Simulation summary

compound  space group  case  experiment  method  result
GdCo₂Ge₂  I4/mmm, No. 139  -  a = 3.99, c = 10.1 Å (ThCr2Si2-type tetragonal, 300 K, powder x-ray diffraction)  DFT-PBE  density 8.667 g/cm³; mean distance to the nearest neighbour 2.492 Å; lattice constant a 3.978 Å; lattice constant c 10.18 Å; mean distance from the Co site to its 4 nearest neighbours 2.339 Å
CuPt-ordered GaAlAs₂  -  -  -  DFT-PBE  density 4.330 g/cm³; mean distance to the nearest neighbour 2.483 Å; lattice constant a 4.060 Å; lattice constant c 19.87 Å; mean distance from the As site to its 4 nearest neighbours 2.485 Å
Ga2PSb  P3m1  -  -  DFT-PBE  density 4.802 g/cm³; mean distance to the nearest neighbour 2.470 Å; lattice constant a 4.132 Å; lattice constant c 6.835 Å; mean distance from the Ga site to its 4 nearest neighbours 2.545 Å
Ag3Pb3AuSb  Pmm2  -  -  DFT-PBEsol  density 11.04 g/cm³; mean distance to the nearest neighbour 2.903 Å; lattice constant a 4.587 Å; lattice constant b 8.960 Å; lattice constant c 4.625 Å; mean distance from the Pb site to its first shell of neighbours 3.250 Å
TiCoCuAg  P4mm  -  -  DFT-PBEsol  density 8.575 g/cm³; mean distance to the nearest neighbour 2.517 Å; lattice constant a 3.046 Å; lattice constant c 5.808 Å; mean distance from the Ag site to its 13 nearest neighbours 2.797 Å
In2Ga2AlN5  I-4m2  -  -  DFT-PBE  density 5.900 g/cm³; mean distance to the nearest neighbour 2.021 Å
γ-silicon nitride  -  +1.6% biaxial strain in the (001) plane  Si3N4 (cubic spinel, Fd-3m): density = 3.93 g/cm³ (approximate, high-pressure phase metastable at ambient pressure)  DFT-PBEsol  density 3.938 g/cm³; mean distance to the nearest neighbour 1.812 Å; shortest distance from N to its first shell of neighbours 1.789 Å; longest distance from N to its first shell of neighbours 1.903 Å; strain normal to the (001) plane -1.135 %
CaPd₂Ge₂  I4/mmm, No. 139  -  a = 4.322, c = 9.967 Å (ThCr2Si2-type tetragonal, 300 K, powder XRD)  DFT-PBE  density 6.852 g/cm³; mean distance to the nearest neighbour 2.686 Å; lattice constant a 4.351 Å; lattice constant c 10.19 Å; mean distance from the Ge site to its 5 nearest neighbours 2.527 Å